DFT results

LiLuMn3O8 [P3m1] by PBE+U => maximum site-projected spin moment 3.120 μ_B
MnPS3 (manganese phosphorus trisulfide) [C2/m, no. 12], +3% biaxial strain parallel to (001) by rSCAN => maximum site-projected spin moment 4.409 μ_B; vs expt.: unstrained MnPS3 (C2/m): ordered moment = 4.43 μB (for Mn, by neutron diffraction)
MgMnTe2 [P-4m2], -1.2% uniaxial strain along [001] by r2SCANh => maximum site-projected spin moment 4.444 μ_B
LiFeS2 [C2/m, no. 12] by PW91 => maximum site-projected spin moment 0.877 μ_B
CsK7Fe2O6 [C2/m, no. 12] by PBE+U => maximum site-projected spin moment 3.690 μ_B
MnBi2S4, atomically thin sheet, biaxial in-plane strain ε = +1% by revTPSS => maximum site-projected spin moment 4.284 μ_B
Ti2Cl3Br3, atomically thin sheet, biaxial in-plane strain ε = +1% by DFT-HSE06 => maximum site-projected spin moment 0.909 μ_B
Mg3B2VO8 [Pmc21] by PBE+U => maximum site-projected spin moment 1.050 μ_B